Simulation summary

crystal  space group  case  method  remark  result  observed
Mg2ZnO3  Immm  -0.8% uniaxial strain along [001]  PBEsol on HSE06 bands + spin-orbit coupling  -  electron mobility at 300 K (mean over directions) 245.0 cm²/(V s); electron mobility at 300 K (along the stress) 249.7 cm²/(V s); electron mobility at 300 K (across the stress, on average) 242.6 cm²/(V s)  -
MgCdO2  R-3m  +1% biaxial strain in the (0001) plane  PBEsol on HSE06 bands + spin-orbit coupling  -  electron mobility at 300 K (mean over directions) 300.0 cm²/(V s); electron mobility at 300 K (in the strained plane, on average) 281.7 cm²/(V s); electron mobility at 300 K (normal to the strained plane) 336.5 cm²/(V s)  -
tetragonal AgInS2  -  -  PBEsol on HSE06 bands + spin-orbit coupling  -  electron mobility at 300 K (mean over directions) 487.9 cm²/(V s); electron mobility at 300 K (in the basal plane) 489.8 cm²/(V s); electron mobility at 300 K (along c) 484.0 cm²/(V s); hole mobility at 300 K (mean over directions) 38.73 cm²/(V s); hole mobility at 300 K (in the basal plane) 31.52 cm²/(V s); hole mobility at 300 K (along c) 53.14 cm²/(V s)  electron mobility 64 cm²/(V s) (single crystal, 4e+15 carriers per cm³, 295 K, Hall mobility, Hall effect), electron mobility 150 cm²/(V s) (single crystal, 4e+15 carriers per cm³, n-type, annealed under minimum S or Se pressure), electron mobility 150 cm²/(V s) (single crystal, 4e+15 carriers per cm³, n-type, annealed under S or Se deficiency)
WZ InP  -  -  PBEsol on HSE06 bands + spin-orbit coupling  -  electron mobility at 300 K (mean over directions) 3433 cm²/(V s); electron mobility at 300 K (in the basal plane) 3209 cm²/(V s); electron mobility at 300 K (along c) 3880 cm²/(V s); electron mobility at 300 K (in the strained plane, on average) 3545 cm²/(V s); electron mobility at 300 K (normal to the strained plane) 3209 cm²/(V s); hole mobility at 300 K (mean over directions) 135.3 cm²/(V s)  InP (sphalerite, F-43m): electron mobility 4600 cm²/(V s) (298 K); InP (zincblende, F-43m): electron mobility 4500 cm²/(V s) (300 K), hole mobility 0.015 m²/(V s) (298 K)
Sb2S3  No. 164  -  PBEsol on HSE06 bands + spin-orbit coupling  -  electron mobility at 300 K (mean over directions) 128.3 cm²/(V s); electron mobility at 300 K (in the basal plane) 184.2 cm²/(V s); electron mobility at 300 K (along c) 16.60 cm²/(V s); hole mobility at 300 K (mean over directions) 48.87 cm²/(V s); hole mobility at 300 K (in the basal plane) 48.26 cm²/(V s); hole mobility at 300 K (along c) 50.11 cm²/(V s)  Sb2S3 (orthorhombic, Pnma): electron mobility 15 cm²/(V s), hole mobility 45 cm²/(V s), hole mobility 45 cm²/(V s) (300 K)
ScAuO2  No. 166  (0001) in-plane biaxial strain of +3%  PBEsol on HSE06 bands + spin-orbit coupling  -  electron mobility at 300 K (mean over directions) 117.8 cm²/(V s); electron mobility at 300 K (in the strained plane, on average) 142.5 cm²/(V s); electron mobility at 300 K (normal to the strained plane) 68.28 cm²/(V s); hole mobility at 300 K (mean over directions) 42.14 cm²/(V s); hole mobility at 300 K (in the strained plane, on average) 54.90 cm²/(V s); hole mobility at 300 K (normal to the strained plane) 16.62 cm²/(V s)  -
Ge2Si  No. 156  -  PBEsol on HSE06 bands + spin-orbit coupling  -  electron mobility at 300 K (mean over directions) 922.6 cm²/(V s); electron mobility at 300 K (in the basal plane) 936.0 cm²/(V s); electron mobility at 300 K (along c) 895.7 cm²/(V s); hole mobility at 300 K (mean over directions) 1906 cm²/(V s); hole mobility at 300 K (in the basal plane) 2251 cm²/(V s); hole mobility at 300 K (along c) 1217 cm²/(V s)  -
Al2PBi  I-42d  +1.5% uniaxial strain along [001]  PBEsol on HSE06 bands + spin-orbit coupling  doubtful  electron mobility at 300 K (mean over directions) 447.3 cm²/(V s); electron mobility at 300 K (along the stress) 375.9 cm²/(V s); electron mobility at 300 K (across the stress, on average) 482.9 cm²/(V s); hole mobility at 300 K (mean over directions) 191.4 cm²/(V s); hole mobility at 300 K (across the stress, on average) 160.2 cm²/(V s)  -
ScInAl2N4  P-4m2  at 7.5 GPa  PBEsol on HSE06 bands + spin-orbit coupling  -  electron mobility at 300 K (mean over directions) 620.0 cm²/(V s); electron mobility at 300 K (in the basal plane) 602.4 cm²/(V s); electron mobility at 300 K (along c) 655.1 cm²/(V s); hole mobility at 300 K (mean over directions) 34.16 cm²/(V s); hole mobility at 300 K (in the basal plane) 38.99 cm²/(V s); hole mobility at 300 K (along c) 24.51 cm²/(V s)  -
YAlO2S  No. 99  -  PBEsol on HSE06 bands + spin-orbit coupling  -  electron mobility at 300 K (mean over directions) 108.5 cm²/(V s); electron mobility at 300 K (in the basal plane) 85.57 cm²/(V s); electron mobility at 300 K (along c) 154.4 cm²/(V s)  -
ordered Sc0.75Al0.25N  No. 12  -  PBEsol on HSE06 bands + spin-orbit coupling  -  electron mobility at 300 K (mean over directions) 566.9 cm²/(V s); electron mobility at 300 K (in the strained plane, on average) 708.9 cm²/(V s); electron mobility at 300 K (normal to the strained plane) 283.0 cm²/(V s); hole mobility at 300 K (mean over directions) 272.5 cm²/(V s); hole mobility at 300 K (in the strained plane, on average) 254.5 cm²/(V s); hole mobility at 300 K (normal to the strained plane) 308.4 cm²/(V s)  -
KYSSe  No. 160  -  PBEsol on HSE06 bands + spin-orbit coupling  -  electron mobility at 300 K (mean over directions) 30.27 cm²/(V s); electron mobility at 300 K (in the basal plane) 33.47 cm²/(V s); electron mobility at 300 K (along c) 23.89 cm²/(V s)  -
InGa2P3  No. 156  (0001) in-plane biaxial strain of +0.8%  PBEsol on HSE06 bands + spin-orbit coupling  -  electron mobility at 300 K (mean over directions) 2324 cm²/(V s); electron mobility at 300 K (in the strained plane, on average) 2515 cm²/(V s); electron mobility at 300 K (normal to the strained plane) 1942 cm²/(V s); hole mobility at 300 K (mean over directions) 193.8 cm²/(V s); hole mobility at 300 K (in the strained plane, on average) 253.0 cm²/(V s); hole mobility at 300 K (normal to the strained plane) 75.20 cm²/(V s)  -
GaBNAs  No. 187  (0001) in-plane biaxial strain of -0.5%  PBEsol on HSE06 bands + spin-orbit coupling  -  electron mobility at 300 K (mean over directions) 1464 cm²/(V s); electron mobility at 300 K (in the strained plane, on average) 2089 cm²/(V s); electron mobility at 300 K (normal to the strained plane) 214.8 cm²/(V s); hole mobility at 300 K (mean over directions) 688.1 cm²/(V s); hole mobility at 300 K (in the strained plane, on average) 989.0 cm²/(V s); hole mobility at 300 K (normal to the strained plane) 86.24 cm²/(V s)  -
4H-SnS2  No. 186  uniaxial [11-20] strain of -1.2%  PBEsol on HSE06 bands + spin-orbit coupling  -  electron mobility at 300 K (mean over directions) 100.6 cm²/(V s); electron mobility at 300 K (along the stress) 89.24 cm²/(V s); electron mobility at 300 K (across the stress, on average) 106.2 cm²/(V s); hole mobility at 300 K (mean over directions) 15.49 cm²/(V s); hole mobility at 300 K (along the stress) 29.62 cm²/(V s); hole mobility at 300 K (across the stress, on average) 8.422 cm²/(V s)  unstrained SnS2 (P-3m1): electron mobility 50 cm²/(V s) (single crystal)
BeZnSe2  No. 160  -  PBEsol on HSE06 bands + spin-orbit coupling  doubtful  electron mobility at 300 K (mean over directions) 165.1 cm²/(V s); electron mobility at 300 K (in the basal plane) 152.0 cm²/(V s); electron mobility at 300 K (along c) 191.2 cm²/(V s); electron mobility at 300 K (along the stress) 191.2 cm²/(V s); electron mobility at 300 K (across the stress, on average) 152.0 cm²/(V s); hole mobility at 300 K (mean over directions) 126.1 cm²/(V s)  -
wurtzite ZnTe  P63mc  +3.6% shear strain between [11-20] and [0001]  PBEsol on HSE06 bands + spin-orbit coupling  -  electron mobility at 300 K (mean over directions) 1255 cm²/(V s); hole mobility at 300 K (mean over directions) 185.4 cm²/(V s)  unstrained ZnTe (F-43m): hole mobility 100 cm²/(V s) (298 K); unstrained ZnTe (zincblende, F-43m): electron mobility 340 cm²/(V s) (300 K)
ordered Mg0.75Zn0.25O  No. 12  (010) in-plane biaxial strain of -1.6%  PBEsol on HSE06 bands + spin-orbit coupling  -  electron mobility at 300 K (mean over directions) 241.4 cm²/(V s); electron mobility at 300 K (in the strained plane, on average) 245.1 cm²/(V s); electron mobility at 300 K (normal to the strained plane) 234.0 cm²/(V s)  -
zinc-blende BeSe  No. 216  (111) in-plane biaxial strain of +1.2%  PBEsol on HSE06 bands + spin-orbit coupling  -  electron mobility at 300 K (mean over directions) 412.5 cm²/(V s); electron mobility at 300 K (in the strained plane, on average) 414.3 cm²/(V s); electron mobility at 300 K (normal to the strained plane) 408.9 cm²/(V s); hole mobility at 300 K (mean over directions) 265.5 cm²/(V s); hole mobility at 300 K (in the strained plane, on average) 163.8 cm²/(V s); hole mobility at 300 K (normal to the strained plane) 468.9 cm²/(V s)  -
MgZnS2  R3m  -  PBEsol on HSE06 bands + spin-orbit coupling  -  electron mobility at 300 K (mean over directions) 313.9 cm²/(V s); electron mobility at 300 K (in the basal plane) 325.9 cm²/(V s); electron mobility at 300 K (along c) 290.1 cm²/(V s); hole mobility at 300 K (mean over directions) 20.84 cm²/(V s); hole mobility at 300 K (in the basal plane) 26.93 cm²/(V s); hole mobility at 300 K (along c) 8.680 cm²/(V s)  -